Calculated properties

Task: estimate the DFT-LDA result for Hf1 S6 Zr2 (#12).
Answer: calculated energy gap 0.79 eV

Q: What does DFT (PBEsol) give for As4 Be1 Cd1 Si2 (#82) (-2.25% strain along the [001] axis, no transverse cell relaxation)?
A: The calculated energy gap is 1.06 eV.

Task: estimate the HSE06 hybrid DFT result for Bi1 Mg1 O3 (#148).
Answer: calculated energy gap 1.79 eV

Q: What does HSE06 hybrid DFT give for Ba2SrCaCd (P4/mmm)?
A: The calculated energy gap is 0.00 eV.

Task: estimate the OFR2 result for Sn6PbSi3 (R3m) (on the lattice of Sn6GeSi3).
Answer: calculated energy gap 0.00 eV

Q: What does evGW0@r²SCAN give for As4 In2 Mg1 Sn1 (#121)?
A: The calculated energy gap is 0.93 eV.

Q: What does DFT (PBEsol) give for Pt3 Sn1 Sr2 (#166) (lattice fixed to that of Sr$_{2}$Rh$_{3}$Sn)?
A: The calculated energy gap is 0.00 eV.

Task: estimate the DD-PBE0 result for Cu2CdSiSe4 (Pmn21) (-1% uniaxial strain along [100]).
Answer: calculated energy gap 1.33 eV

Task: estimate the HSE06 hybrid DFT result for A-type actinium(III) oxide (under 8 GPa).
Answer: calculated energy gap 5.29 eV

Task: estimate the DFT (PBEsol) result for α-tin(II) sulfide (under 4.5 GPa) (remark: doubtful: the gap is so narrow that the bands may be crossed or inverted).
Answer: calculated energy gap 0.04 eV
Experimentally, SnS (herzenbergite, Pnma) at ambient pressure has a band gap of 1.1 eV (indirect).

Task: estimate the OFR2 result for Ba1 Cu2 Ge2 Y1 (#164).
Answer: calculated energy gap 0.00 eV

Task: estimate the r2SCAN meta-GGA result for Hf1 Mo1 Zr1 (#107).
Answer: calculated energy gap 0.00 eV

Q: What does HSE06+D3 give for C2 Hg1 N2 S2 (#12)?
A: The calculated energy gap is 3.50 eV.

Q: What does HSE06 hybrid DFT give for Cl1 Sc1 Se1 (#216)?
A: The calculated energy gap is 2.39 eV.

Task: estimate the HSE06 hybrid DFT result for Mg3ZnO4 (Cmmm) (at 6 GPa).
Answer: calculated energy gap 5.56 eV

Task: estimate the MS2 result for hexagonal tungsten disilicide (remark: doubtful: the gap is so narrow that the bands may be crossed or inverted).
Answer: calculated energy gap 0.07 eV
When WSi2 (hexagonal, P6222) is measured, the band gap is 0.4 eV (film, from temperature dependence of resistivity, resistivity versus temperature).

Q: What does HSE06 hybrid DFT give for ordered CuIn$_{0.5}$Ga$_{0.5}$SeS (#42) (ε_[010] = -1.5%, uniaxial)?
A: The calculated energy gap is 1.15 eV.
When CuIn0.5Ga0.5SeS (alloy, I-42d) is measured, the band gap is 1.56 eV (nanostructure, 295 K, optical absorption).

Q: What does HSE06 hybrid DFT give for Br2 Cl3 I1 K2 S1 (#42)?
A: The calculated energy gap is 2.12 eV.

Task: estimate the HISS result for Ag2 Ge1 Pb1 Sr1 (#44) (lattice fixed to that of SrAg$_{2}$GaGe).
Answer: calculated energy gap 0.00 eV

Q: What does r²SCAN+D3(BJ) give for antimony monohydride (#39)?
A: The calculated energy gap is 0.00 eV.

Task: estimate the SOGGA result for Ca6AgAuAl4 (I4/mmm).
Answer: calculated energy gap 0.00 eV

Task: estimate the OFR2 result for L12 FePd3 (Pm-3m) (+1.5% biaxial strain in the (110) plane).
Answer: calculated energy gap 0.00 eV
In experiments on unstrained FePd3 (Pm-3m), the band gap is 0 eV (a metal, no gap).

Task: estimate the DFT (PBEsol) result for Ag3AuSe2 (R32) (+2% uniaxial strain along [11-20]).
Answer: calculated energy gap 0.00 eV
Measurements on unstrained Ag3AuSe2 (I4132) find a band gap of 0.9 eV (powder, diffuse reflectance).

Task: estimate the HSE06 hybrid DFT result for rhombohedral BFO (#161) ((0001) biaxial strain, ε = -2%).
Answer: calculated energy gap 3.56 eV

Q: What does DFT-LDA give for ordered Ba$_{0.5}$Sr$_{0.5}$Cu (#123)?
A: The calculated energy gap is 0.00 eV.

Task: estimate the r2SCAN meta-GGA result for Ba2SrH3O3Br3 (R3).
Answer: calculated energy gap 4.86 eV

Q: What does HSE06+D3 give for B4 Cl3 F1 Se4 (#38)?
A: The calculated energy gap is 2.93 eV.

Task: estimate the optPBE-vdW result for F3 H2 P1 (#63) (under 2 GPa).
Answer: calculated energy gap 6.40 eV

Task: estimate the DFT (PBEsol) result for calcium indate (#63) ((100) biaxial strain, ε = +1%).
Answer: calculated energy gap 1.68 eV
Experiment gives unstrained CaIn2O4 (Pnma) a band gap of 3.2 eV (powder, approximate, RuO2-loaded photocatalyst).

Q: What does r2SCAN meta-GGA give for Ag1 O2 Sc1 (#194) (under 12 GPa)?
A: The calculated energy gap is 2.61 eV.
In experiments on Ag1 O2 Sc1 (R-3m) at ambient pressure, the optical gap is 3.8 eV (powder, diffuse reflectance).

Task: estimate the HSE06 hybrid DFT result for Ta2TiN3 (P-62c).
Answer: calculated energy gap 0.00 eV

Task: estimate the DFT (PBEsol) result for YLu3S8 (P1).
Answer: calculated energy gap 1.69 eV